Calculated properties

v2-sregTM predicts that tetragonal ZrNbMn2Ge2 (P4mm) has a N(E) within ~0.2 eV of EF of 0.527 states/eV per atom, a spin polarisation in the vicinity of the Fermi level of -29.60 % and a maximum local spin moment of 2.272 Bohr magnetons.
HSE06 predicts that monoclinic PdCu2F5 (C2/m) (remark: doubtful: the k-mesh, or the interpolation on it, may be too coarse) has a N(E) within ~0.2 eV of EF of 0.039 states/eV per atom.
rev-vdW-DF2 predicts that trigonal TlGaSTe (P3m1) has a N(E) within ~0.2 eV of EF of 0.138 states/eV per atom.
HSE06 gives orthorhombic BaIrO2 (Cmcm) (+2% (010) biaxial strain, out-of-plane dimension fixed) a N(E) within ~0.2 eV of EF of 0.368 states/eV per atom and a mean in-plane stress σ∥ (positive = tensile) of 3.746 GPa.
HSE06 predicts that theta-TaN (ε_biax = -2.4% in the (10-10) plane) has a N(E) within ~0.2 eV of EF of 0.013 states/eV per atom, an E_strained − E_unstrained of 35.41 meV atom⁻¹ and a mean in-plane stress σ∥ (positive = tensile) of -23.15 GPa.
r²SCAN gives SrY4Ag5 (P4/mmm) (remark: doubtful) a N(E) within ~0.2 eV of EF of 0.648 states/eV per atom.
rev-vdW-DF2 predicts that rhombohedral Al4BN4As (R3m) has a N(E) within ~0.2 eV of EF of 0.090 states/eV per atom.
optB88-vdW predicts that orthorhombic RbBiH6 (Pmmm) (at a pressure of 2.5 GPa) has a N(E) within ~0.2 eV of EF of 0.202 states/eV per atom.
GGA-PBEsol gives tetragonal BaLaTi2O6 (P4/mmm) (at a pressure of 20 GPa) a N(E) within ~0.2 eV of EF of 0.229 states/eV per atom.
GGA-PBEsol predicts that rhombohedral Pt3Cu4 (R3m) (ε_biax = -2% in the (0001) plane) has a N(E) within ~0.2 eV of EF of 0.452 states/eV per atom, an E_strained − E_unstrained of 14.65 meV atom⁻¹ and a mean in-plane stress σ∥ (positive = tensile) of -9.320 GPa.
TPSS predicts that trigonal Ge6SiC (P3m1) (-3.6% (0001) biaxial strain, out-of-plane dimension fixed) has a N(E) within ~0.2 eV of EF of 0.089 states/eV per atom.
r²SCAN-L predicts that Pd3Ga (Pm-3m) has a N(E) within ~0.2 eV of EF of 0.883 states/eV per atom and a Fermi-surface average of vF of 3.252 10⁵ m/s.
HSE06 gives SrHg2InBi (C2/m) (+2% biaxial strain in the (010) plane) a N(E) within ~0.2 eV of EF of 0.170 states/eV per atom.
GGA-PBEsol gives tetragonal NpS2 (P4/nmm) a N(E) within ~0.2 eV of EF of 1.875 states/eV per atom, a spin polarisation in the vicinity of the Fermi level of 84.75 % and a maximum local spin moment of 3.255 Bohr magnetons.
LDA gives orthorhombic IrCuAl (Imma) a N(E) within ~0.2 eV of EF of 0.540 states/eV per atom.
rev-vdW-DF2 predicts that trigonal Mo2TaSe2Te4 (P3m1) has a N(E) within ~0.2 eV of EF of 0.483 states/eV per atom.
PBEsol+SOC predicts that full-Heusler ZrCo2Ga (Fm-3m) (ε_biax = -1% in the (001) plane) has a N(E) within ~0.2 eV of EF of 0.519 states/eV per atom, a maximum local spin moment of 0.545 Bohr magnetons and a largest absolute orbital contribution to an atom's magnetic moment of 0.014 Bohr magnetons.
GGA-PBEsol gives tetragonal Fe3CoAl4 (P4/mmm) (at a pressure of 4 GPa) a N(E) within ~0.2 eV of EF of 0.876 states/eV per atom, a spin polarisation in the vicinity of the Fermi level of -63.88 %, a maximum local spin moment of 0.702 Bohr magnetons, a magneto-crystalline anisotropy energy per atom (positive values indicate an easy axis) of -0.008 meV atom⁻¹, a magnetocrystalline anisotropy constant K (K > 0 for an easy axis) of -0.116 MJ/m³ and an element-resolved orbital moment for the most magnetic element of 0.036 Bohr magnetons.
SCAN predicts that Mg2PdGaO6 (R3) has a N(E) within ~0.2 eV of EF of 0.600 states/eV per atom.
mBEEF gives tetragonal Mg5PdIn2 (I4/mmm) (ε_biax = +1% in the (001) plane) (remark: doubtful) a N(E) within ~0.2 eV of EF of 0.317 states/eV per atom.
LDA gives cubic Sr2FeZnO6 (Fm-3m) (at a pressure of 9 GPa) a N(E) within ~0.2 eV of EF of 0.487 states/eV per atom, a spin polarisation in the vicinity of the Fermi level of -60.39 % and a maximum local spin moment of 2.124 Bohr magnetons.
LDA (VWN) gives cubic La3RuSn (Pm-3m) a N(E) within ~0.2 eV of EF of 0.602 states/eV per atom.
HSE06 gives Ru2Al3 (I4/mmm) (-0.75% uniaxial strain along [100]) a N(E) within ~0.2 eV of EF of 0.185 states/eV per atom.
GGA-PBEsol gives HfTiGe (P4/nmm) (+2% biaxial strain in the (110) plane) a N(E) within ~0.2 eV of EF of 0.786 states/eV per atom, an E_strained − E_unstrained of 12.79 meV atom⁻¹ and a mean in-plane stress σ∥ (positive = tensile) of 5.918 GPa.
optB86b-vdW predicts that hexagonal Ta4AuC2As (P-6m2) (+1.6% (0001) biaxial strain, out-of-plane dimension fixed) has a N(E) within ~0.2 eV of EF of 0.338 states/eV per atom.
GGA-PBEsol predicts that monoclinic Ti3Ta7 (C2/m) has a N(E) within ~0.2 eV of EF of 1.682 states/eV per atom.
r²SCAN predicts that orthorhombic Ti3Ga4 (Immm) has a N(E) within ~0.2 eV of EF of 0.489 states/eV per atom.
vdW-DF3-opt1 predicts that monoclinic RuBi2 (C2/m) has a N(E) within ~0.2 eV of EF of 0.652 states/eV per atom.
r²SCAN predicts that Pd4InSn2Sb (Pmm2) has a N(E) within ~0.2 eV of EF of 0.382 states/eV per atom, a Voigt–Reuss–Hill shear modulus of 27.00 GPa, a Hill-averaged Young's modulus of 74.99 GPa, a Hill-averaged Poisson ratio of 0.389, an isotropic aggregate VP of 3.888 km s⁻¹ and a transverse elastic wave velocity in the polycrystal of 1.660 km s⁻¹.
LDA gives Hf3Al (Pm-3n) a N(E) within ~0.2 eV of EF of 0.984 states/eV per atom.
When CoPt (P4/mmm) is measured, the ordered moment is 1.7 μB (for Co, on a powder). HSE06 predicts that L10 CoPt (P4/mmm) (+1% strain along [001], no Poisson relaxation) has a N(E) within ~0.2 eV of EF of 0.425 states/eV per atom, a spin polarisation in the vicinity of the Fermi level of -45.79 % and a maximum local spin moment of 2.362 Bohr magnetons.
HSE06 predicts that tetragonal Ir2GeB2 (I4/mmm) has a N(E) within ~0.2 eV of EF of 0.260 states/eV per atom.